C4H14Cl2N2Pd (P21/c): calculated and measured properties

Volume: calculated: r2SCAN+rVV10 9.7 Å³/atom | expt.: 10.42 Å³/atom (293 K, diffraction)